DFT results

Calculations on rhombohedral Pd$_3$Si$_2$S$_6$ in R$\bar{3}$m with HSE06 hybrid DFT yield a calculated lowest direct bandgap of 2.40 eV.
Calculations on rhombohedral Ni$_3$(PO$_4$)$_2$ in R$\bar{3}$m with r²SCANh yield a calculated lowest direct bandgap of 4.43 eV, a mass density of 4.92 g/cm³ and an energy above the convex hull of competing phases of 52 meV per atom. As measured, Ni3(PO4)2 (P21/c) has a band gap of 4.74 eV (powder, diffuse reflectance).
Calculations on monoclinic NaVSO$_3$F$_4$ in P2$_1$/m with r²SCAN+U yield a calculated lowest direct bandgap of 1.58 eV.
With r²SCAN+rVV10, we obtain for rhombohedral Mn$_2$VS$_3$ in R$\bar{3}$c a calculated lowest direct bandgap of 1.03 eV.
Calculations on triclinic Mg$_4$In$_2$O$_6$(O$_2$) in P$\bar{1}$ with r2SCAN meta-GGA yield a calculated lowest direct bandgap of 2.56 eV.
With r²SCAN+U, we obtain for monoclinic NiFeHTeO$_6$ in P2$_1$ a calculated lowest direct bandgap of 2.79 eV.
With r²SCAN+U, we obtain for Nb2VO5 in Pca21 a calculated lowest direct bandgap of 0.59 eV.
Calculations on orthorhombic LaSbO$_3$ in Pnma with HSE06 hybrid DFT yield a calculated lowest direct bandgap of 2.04 eV, a mass density of 6.15 g/cm³ and an energy above the convex hull of competing phases of 186 meV per atom.